Simulation summary

Crystal & Space group & Case & experimental value & Functional & Calculated smallest direct gap [eV] \\
\hline
WSSe & - & two-dimensional crystal, uniaxial ε = +1.5% along the shortest lattice translation & - & GFN1-xTB (tight binding) & 2.003 \\
cadmium chloride & R-3m, #166 & biaxial ε∥ = +3%, (0001) plane & unstrained CdCl2 (R-3m): band gap = 6.4 eV (single crystal, near-normal-incidence reflectance) & PBE+D3 & 3.222 \\
TaY3O7 & Cmme, #67 & - & - & GGA-PBEsol & 2.117 \\
Cd4S3Se & P3m1 & - & - & HSE06@PBE & 1.552 \\